Debye temperature: theory against experiment

FeSi-type MnSi: calculated: PBEsol 730.6 K; MACE-MPA-0 (machine-learned potential) 655 K; r²SCAN 618.1 K | lab: 660 K (single crystal, from elastic constants, from measured low-temperature elastic constants); 534 K (B20, polycrystal, calorimetric, zero field, 2-18 K fit including magnetic spin-wave term, relaxation calorimetry)
spinel FeCr2S4: calculated: PBE0 415 K; B3LYP 422 K; PBEsol 403 K; HSE06 414 K; LDA 403 K; rev-vdW-DF2 404 K; vdW-DF3-opt2 404 K; PBE 409 K | lab: 250 K (cubic spinel, Moessbauer Debye temperature, Moessbauer spectroscopy)
T2-W5SiB2: calculated: SevenNet-l3i5 (machine-learned potential) 363.9 K; r²SCAN 457 K | lab: 470 K (calorimetric, low-temperature heat capacity)
CoB (Pnma): calculated: r²SCAN 781.5 K; PET-OMAD-S (machine-learned potential) 778.8 K; HSE06 813.3 K; PET-OMat-S (machine-learned potential) 755.7 K; PBEsol 780.2 K | lab: 696 K (calorimetric, low-temperature specific heat)
AlB2-type CrB2: calculated: r2SCAN+rVV10 1014 K; r2SCAN+D4 1024 K; r²SCAN 1015 K; PBE 992 K; rVV10 986 K; LDA 945 K; BEEF-vdW 995 K; PBEsol 864.6 K | lab: 570 K (calorimetric, low temperature, acoustic modes only convention, low-temperature heat capacity); 690 K (calorimetric, corrected for antiferromagnetic magnon contribution, low-temperature heat capacity); 726 K; 545 K (calorimetric, low-temperature specific heat)
La2Ni2In (P4/mbm): calculated: r²SCAN 224 K | lab: 226 K (tetragonal Mo2FeB2 type, single crystal, calorimetric, specific heat)
bcc V: calculated: vdW-DF2 250 K; PBE 334.7 K; r²SCAN 306 K; LDA 284.3 K; PET-OMat-S (machine-learned potential) 196 K; MS2 165 K; revPBE 335 K; BLYP 164 K | lab: 390 K (bcc, mean value); 399 K (calorimetric, limit T to 0 K)
YbB12 (Fm-3m): calculated: r²SCAN 1063 K | lab: 1187 K
alpha-IrSn4: calculated: PET-OMat-S (machine-learned potential) 213.5 K; PBEsol 248.3 K; r²SCAN 261.5 K | lab: 255 K (single crystal, calorimetric, low-temperature specific heat)
LaPdIn (P-62m): calculated: r²SCAN 197 K; MACE-MPA-0 (machine-learned potential) 211.2 K | lab: 195 K (hexagonal ZrNiAl-type, ceramic, calorimetric, low-temperature specific heat)
Nb5AlSn2 (I4/mcm): calculated: PET-OMat-S (machine-learned potential) 351.2 K; r²SCAN 396 K | lab: 340 K (tetragonal W5Si3-type, ceramic, calorimetric, low-temperature specific heat)
löllingite (FeAs2): calculated: r²SCAN 543.1 K; PBEsol 534.5 K; MACE-MPA-0+D3(BJ) (machine-learned potential) 519.2 K; PBE 514.6 K; PET-MAD-S 1.6 (machine-learned potential) 525.3 K; vdW-DF-cx+U 521.6 K; PET-OMAD-S (machine-learned potential) 466.1 K; LDA 544.3 K | lab: 510 K (single crystal, calorimetric, specific heat)
La2S3 (Pnma): calculated: PBE0 305 K; HSE06 304 K; PBEsol 309 K; LDA 319 K; BEEF-vdW 285 K; RPBE 270 K; PBE 289 K; r²SCAN 300 K | lab: 317 K (α)
HfIrGe (Pnma): calculated: r²SCAN 331 K | lab: 301 K (polycrystal, calorimetric, T^3 term of low-temperature specific heat)
T′-phase Eu2CuO4: calculated: r²SCAN 426 K | lab: 195 K (T', ceramic, for Eu, Eu site only, not whole lattice; sintered 1100 C, Mössbauer line area); 172 K (T', ceramic, for Eu, Eu site only, not whole lattice; sintered 1000 C, Mössbauer line area)
cubic Cu2Se (Fm-3m): calculated: PET-OMat-S (machine-learned potential) 125.8 K; r²SCAN 114.8 K; PW91 145.3 K | lab: 235 K (α)